Simulation summary

| Compound | Space group | System | Theory | Result | measured |
|---|---|---|---|---|---|
| Ga2AlN3 | P3m1, trigonal | - | MACE-MPA-0 (machine-learned potential) | isotropic shear modulus μ (Hill approximation) 100.5 GPa; Young's modulus (Voigt–Reuss–Hill average) 249.8 GPa; elastic tensor component C11 329.1 GPa; elastic tensor component C12 93.37 GPa; elastic tensor component C13 60.49 GPa; elastic tensor component C33 369.3 GPa | - |
| VTa3P4 | Pmm2, orthorhombic | - | PET-OMat-S (machine-learned potential) | isotropic shear modulus μ (Hill approximation) 119.8 GPa; Young's modulus (Voigt–Reuss–Hill average) 297.0 GPa; ν (Hill average) 0.239; polycrystalline longitudinal sound velocity 5.999 km s⁻¹; S-wave velocity of the polycrystalline material 3.513 km s⁻¹; elastic Debye temperature θ_D 466.7 K | - |
| CdZnS2 | Pmc21 | - | DFT (PBE) | isotropic shear modulus μ (Hill approximation) 23.20 GPa; Young's modulus (Voigt–Reuss–Hill average) 61.74 GPa; ν (Hill average) 0.331; polycrystalline longitudinal sound velocity 4.582 km s⁻¹; S-wave velocity of the polycrystalline material 2.305 km s⁻¹ | - |
| ZnSe | F-43m, cubic | same cell size and shape as ZnS | PW91 | isotropic shear modulus μ (Hill approximation) 25.40 GPa; Young's modulus (Voigt–Reuss–Hill average) 70.79 GPa; elastic tensor component C11 129.6 GPa; elastic tensor component C12 101.2 GPa; elastic tensor component C44 37.49 GPa | unstrained ZnSe (F-43m): shear modulus 29.1 GPa, C11 80.96 GPa (single crystal); unstrained ZnSe (cubic, F-43m): C12 48.81 GPa (single crystal, 298 K), C44 44.05 GPa (single crystal, 298 K); unstrained ZnSe (zincblende, F-43m): Young's modulus 67 GPa |
| Sc2GaN3 | I4/mmm, tetragonal | - | PET-MAD-S 1.6 (machine-learned potential) | isotropic shear modulus μ (Hill approximation) 146.1 GPa; Young's modulus (Voigt–Reuss–Hill average) 352.2 GPa; elastic tensor component C11 406.8 GPa; elastic tensor component C12 45.79 GPa; elastic tensor component C13 133.5 GPa; elastic tensor component C33 358.3 GPa | - |
| Ca2ZrTiO6 | P4/mmm, tetragonal | - | rigid-ion Morse (force field) | isotropic shear modulus μ (Hill approximation) 101.4 GPa; Young's modulus (Voigt–Reuss–Hill average) 256.2 GPa; elastic tensor component C11 372.3 GPa; elastic tensor component C12 80.07 GPa; elastic tensor component C13 87.52 GPa; elastic tensor component C33 370.4 GPa | - |
| NbSi4C5 | I-4m2, tetragonal | - | PET-OMat-S (machine-learned potential) | isotropic shear modulus μ (Hill approximation) 82.71 GPa; Young's modulus (Voigt–Reuss–Hill average) 217.6 GPa; elastic tensor component C11 402.0 GPa; elastic tensor component C12 44.03 GPa; elastic tensor component C13 133.4 GPa; elastic tensor component C33 346.5 GPa | - |
| NbW4 | Fmmm, orthorhombic | - | PET-OMat-S (machine-learned potential) | isotropic shear modulus μ (Hill approximation) 113.2 GPa; Young's modulus (Voigt–Reuss–Hill average) 297.7 GPa; ν (Hill average) 0.315; polycrystalline longitudinal sound velocity 5.017 km s⁻¹; S-wave velocity of the polycrystalline material 2.608 km s⁻¹; elastic Debye temperature θ_D 341.2 K | - |